r2SCAN+D3(BJ) gives MgCdZn3S5 (R3m) a theoretical band gap of 2.36 eV.
PET-OMAD-S (machine-learned potential) predicts that tetragonal tantalum carbide Ta₄C (I4₁/amd) has a shear modulus (Hill average) of 100.5 GPa, a Young's modulus (Hill average) of 264.3 GPa, an elastic constant C11 of 401.8 GPa, an elastic constant C12 of 169.2 GPa, an elastic constant C13 of 159.0 GPa and an elastic constant C33 of 367.5 GPa.
PBEsol predicts that tetragonal strontium selenide Sr₂Se₃ (I4₁md) has a theoretical smallest direct gap of 0.236 eV.
HSE06 predicts that Cs4H4SeS3 (Cm) (remark: doubtful: it includes the strain energy of another functional's geometry) has an energy of mixing from CsHS and CsHSe in the P21/m structure of 1.522 meV/atom.
In the lab, V3Sn (Pm-3n) shows a formation enthalpy of -66.9 kJ/mol (cubic, 298 K). HSE06 gives A15 V3Sn (Pm-3n) an energy of formation of -0.15 eV per atom.
r2SCAN+D3(BJ) predicts that orthorhombic Ta₂NbAsP₂ (Amm2) has a density of states within about 0.2 eV of the Fermi level of 0.158 states/eV per atom.
r2SCAN+D3(BJ) predicts that trigonal LuGeTe₃ (P3̄1m) has a volume of 32.7 Å³ per atom.
r2SCAN+SOC gives tetragonal ordered Ta₀.₅Nb₀.₅Co₂Al₃ (I4/mmm) (+1% biaxial strain in the (100) plane, other dimensions held) a density of states within about 0.4 eV of the Fermi level of 0.496 states/eV per atom, an energy relative to the unstrained cell of 3.253 meV/atom and a mean in-plane stress, positive in tension of 3.965 GPa.
PET-OMat-S (machine-learned potential) gives Sc2Sn (P63/mmc) an energy of formation of -0.56 eV per atom.
r2SCAN+rVV10 gives monoclinic barium copper cadmium sulfide Ba₂Cu₂Cd₂S₅ (C2/m) (+1% uniaxial strain along [001]) a volume of 22.8 Å³ per atom.
HSE06+BSE predicts that orthorhombic strontium calcium mercury fluoride SrCaHgF₆ (Imm2) has a binding energy of the lowest direct exciton of 1.723 eV and a refractive index at 589 nm with excitons of 1.656.
PBEsol predicts that trigonal Pd₂In₃ intermetallic (P3̄m1) (-2.4% biaxial strain in the (0001) plane, other dimensions held) has a lowest optical phonon at the zone centre (negative if imaginary) of 99.79 cm⁻¹.
rVV10 gives PdPtNi2GeSi (P4mm) a volume of 13.8 Å³ per atom.
PBEsol predicts that NbRhSi (F-43m) has a bulk modulus of 203 GPa.
SevenNet-l3i5 (machine-learned potential) gives BaPdZn2Si (I4mm) a lowest optical phonon at the zone centre (negative if imaginary) of 63.17 cm⁻¹.
MACE-MPA-0 (machine-learned potential) predicts that monoclinic ordered ZnSiP₀.₅Sb₁.₅ (C2) (remark: without LO-TO splitting) has a top optical phonon of 383 cm⁻¹.
MACE-MPA-0 (machine-learned potential) gives hexagonal scandium aluminum oxide Sc₂AlO (P6₃/mmc) a volume of 15.7 Å³ per atom.
r2SCAN predicts that orthorhombic In₂B₂N₃As (Pmm2) has an energy of formation of 0.03 eV per atom.
Measurements on unstrained MnGaGe (P4/nmm) find a saturation moment per atom of 0.5533 μB (4.2 K, saturation magnetization). AM05 predicts that tetragonal manganese gallium germanide MnGaGe (P4/nmm) (-1.6% uniaxial strain along [100]) has a net moment of 0.56 μB per atom.
r2SCAN predicts that orthorhombic GaAsO₄ (Cmmm) has a bulk modulus of 221 GPa.
MACE-MPA-0 (machine-learned potential) predicts that orthorhombic tungsten aluminum sulfide WAlS₄ (Cmmm) has a volume of 19.2 Å³ per atom.
PET-MAD-S 1.6 (machine-learned potential) predicts that orthorhombic ordered AlP₀.₇₅As₀.₂₅ (Amm2) has an energy of formation of -0.70 eV per atom.
r2SCAN+rVV10 predicts that hexagonal indium gallium scandium phosphide InGaScP₃ (P6₃mc) has an energy of formation of -0.61 eV per atom.
SOGGA11 gives cubic TiNb₆In intermetallic (Pm3̄) a density of states within about 0.2 eV of the Fermi level of 1.302 states/eV per atom.